Simulation summary

Ce6Mg23Sb (space group No. 225) by DFT-r2SCAN => cell volume per atom 26.1 Å³/atom [experiment: volume 26.08 Å³/atom (298 K, diffraction)]
Rb2NiBr4Cl2 (space group No. 139) by r2SCAN+U+rVV10 => formation energy per atom -1.15 eV per atom
Gd5Si3C (space group P63/mcm) by DFT-r2SCAN => EF-referenced center of mass of the occupied C 2p partial DOS -1.53 eV
Ti2CrRh (space group No. 123) by DFT-r2SCAN => fractional change in magnetic moment per fractional change in volume 3.44, bulk modulus 167 GPa
Au6Zn8Ge (space group No. 148) by DFT-r2SCAN => 4p-projected electron count per Ge site in the occupied bands 3.4, EF-referenced center of mass of the occupied Ge 4p partial DOS -3.88 eV
CaCu2AgAs2 (space group No. 164) by DFT-r2SCAN => absorptive part of the interband relative permittivity at 3 eV 14, absorptive part of the interband relative permittivity at 5 eV 8.3
Ta4GaC3 (space group No. 194) by DFT-r2SCAN (remark: metallic, and in good metals electrons carry most of the heat) => electronic contribution to the thermal conductivity at 300 K (Wiedemann–Franz law) 22 W/(m K), Pugh ratio (K/G) 1.61, longitudinal speed of sound 5.85 km s⁻¹, shear-wave speed cs 3.41 km s⁻¹, vm 3.79 km s⁻¹, TD 483 K, minimum phonon thermal conductivity 1.3 W/(m K)
C4H10N14O3 (space group No. 2) by r2SCAN+rVV10 => mean net atomic charge of C from Bader analysis 0.82 e, mean net atomic charge of H from Bader analysis 0.49 e, mean net atomic charge of O from Bader analysis -0.55 e, mean net atomic charge of N from Bader analysis -0.47 e
C12H16F6O6 (space group No. 18) by r2SCAN+rVV10 => energy above the convex hull 242 meV/atom, cohesive energy 4.55 eV per atom, density ρ 1.65 g/cc
Y2ScCu3Ga4 (space group No. 115) by DFT-r2SCAN => NN Cu–Ga separation 2.37 Å, NN Sc–Ga separation 2.70 Å, NN Y–Cu separation 3.06 Å
Ba3CuTa2O9 (space group No. 12) by DFT-r2SCAN (remark: elastically unstable) => C11 290 GPa, C12 89.5 GPa, C13 91.2 GPa, C22 243 GPa, C23 79.0 GPa, C33 280 GPa
Zr3Cu2Zn4 (space group No. 66) by DFT-r2SCAN => DOS at EF 0.73 per eV per atom
BaAu(SeO3)2 (space group No. 15) by DFT-r2SCAN => CBM effective mass 4.60 m_e
TaNb4Sn (space group No. 12) by DFT-r2SCAN => Bader volume averaged over Ta sites 18.8 Å^3, Bader volume averaged over Nb sites 17.6 Å^3, Bader volume averaged over Sn sites 22.6 Å^3
LaNiRhAl2 (space group P4/nmm) by DFT-r2SCAN => mean net atomic charge of La from Bader analysis 1.50 e, mean net atomic charge of Ni from Bader analysis -2.26 e, mean net atomic charge of Rh from Bader analysis -1.89 e, mean net atomic charge of Al from Bader analysis 1.32 e
CeYBiO2 (space group No. 107) by DFT-r2SCAN => optical reflectivity R at 450 nm 25 %, optical reflectivity R at 550 nm 24 %, optical reflectivity R at 633 nm 28 %, optical reflectivity R at 650 nm 32 %